First-principles data

## ordered In<sub>0.6</sub>Ga<sub>0.4</sub>N (space group I-4m2), Ge<sub>Ga</sub>, 1 in 10
WC results
theoretical gap between filled and empty levels: 0.000 eV

## Ag<sub>2</sub>ZnGeTe<sub>4</sub> (space group I-4)
HSE06 results
theoretical gap between filled and empty levels: 0.915 eV

## ZnTe (space group P6<sub>4</sub>22), Ni<sub>Zn</sub>, 1 in 12
PBEsol results
remark: doubtful: the moment doesn't fit the electron count, so bands are partly filled on this k-mesh
theoretical gap between filled and empty levels: 0.000 eV

## In<sub>6</sub>AlPSb<sub>6</sub> (space group P1), Hg<sub>In</sub> (site 3 of 3), 1 in 12
PBEsol results
theoretical gap between filled and empty levels: 0.000 eV

## BaCoS<sub>2</sub>O<sub>8</sub> (space group C2/m), neutral Co<sub>i</sub>, 36-atom cell
r2SCANh results
theoretical gap between filled and empty levels: 0.310 eV
net spin moment of the cell: 10 μB
largest spin moment on one atom: 2.452 μB

## CuSiO<sub>3</sub> (space group Pmma)
GW (G0W0 from HSE06) results
remark: not the ground state
theoretical gap between filled and empty levels: 6.119 eV

## Cu<sub>2</sub>Te<sub>2</sub>O<sub>5</sub>Cl<sub>2</sub> (space group P-4)
TPSSh results
remark: not the ground state
theoretical gap between filled and empty levels: 1.970 eV
largest spin moment on one atom: 0.649 μB
experiment: ordered moment 0.67 μB (single crystal, for Cu, 1.5 K, single-crystal neutron diffraction)

## ZrSeTe (space group P2<sub>1</sub>/m)
HSE06+D3(BJ) results
theoretical gap between filled and empty levels: 0.000 eV

## Ca<sub>3</sub>Ag<sub>8</sub> (space group Im-3m), Sr<sub>Ca</sub>, 16.7% Sr
r2SCAN results
theoretical gap between filled and empty levels: 0.000 eV

## ordered InAs<sub>0.2</sub>Sb<sub>0.8</sub> (space group Cm)
PBEsol results
theoretical gap between filled and empty levels: 0.000 eV

## spinel ZnGa2O4 (space group Fd-3m), Ni substituting for Zn, 1 in 4
HSE06 results
theoretical gap between filled and empty levels: 3.188 eV
net spin moment of the cell: 2 μB
largest spin moment on one atom: 1.749 μB

## AgBi3O4Br2 (space group Amm2), Pb substituting for Bi (site 2 of 3), 1 in 9
TASK results
theoretical gap between filled and empty levels: 0.751 eV

## PbCdSn<sub>2</sub>Se<sub>4</sub> (space group P2/m)
r2SCAN results
theoretical gap between filled and empty levels: 0.000 eV

## HgZn<sub>2</sub>O<sub>3</sub> (space group Fdd2), Cd<sub>Zn</sub> (site 1 of 3), 1 in 8
LDA results
theoretical gap between filled and empty levels: 0.032 eV

## ordered Cd<sub>0.25</sub>Zn<sub>0.75</sub>Se<sub>0.5</sub>Te<sub>0.5</sub> (space group P3m1)
PBEsol results
theoretical gap between filled and empty levels: 0.000 eV

## ordered InAs<sub>0.8</sub>Sb<sub>0.2</sub> (space group Cm)
HSE06 results
theoretical gap between filled and empty levels: 0.091 eV

## Ba4Ta2O9 (space group P63/m), Ru substituting for Ta, 1 in 4
HSE06 results
theoretical gap between filled and empty levels: 2.879 eV
net spin moment of the cell: 3 μB
largest spin moment on one atom: 1.715 μB

## SbTe (space group P-3m1), Co<sub>Sb</sub> (site 1 of 3), 1 in 18
HSE06 results
theoretical gap between filled and empty levels: 0.000 eV

## wolframite-type GaTaO<sub>4</sub>, Se<sub>Ga</sub>, 1 in 4
B3PW91 results
theoretical gap between filled and empty levels: 2.051 eV
net spin moment of the cell: 1 μB

## CdHg<sub>6</sub>Te<sub>7</sub> (space group Cm), Bi<sub>Te</sub> (site 2 of 7), 1 in 21
HSE06 results
theoretical gap between filled and empty levels: 0.000 eV

## KGa<sub>3</sub> (space group F222)
LDA results
theoretical gap between filled and empty levels: 0.194 eV
theoretical widest gap near the Fermi level: 0.211 eV

## ordered Sn<sub>0.25</sub>Si<sub>0.75</sub> (space group P-4m2), neutral V<sub>Si</sub> (site 3 of 5), 24-atom cell
HSE06 results
theoretical gap between filled and empty levels: 0.000 eV
largest spin moment on one atom: 0.000 μB

## ordered SnW<sub>0.5</sub>Mo<sub>0.5</sub>S<sub>4</sub> (space group P3m1), Cl<sub>S</sub> (site 5 of 8), 1 in 32
r2SCAN+D3(BJ) results
theoretical gap between filled and empty levels: 0.000 eV

## Cu2ZnSnS4 (space group I-4), Ni substituting for Sn, 1 in 5
PBEsol results
remark: doubtful: the moment doesn't fit the electron count, so bands are partly filled on this k-mesh
theoretical gap between filled and empty levels: 0.000 eV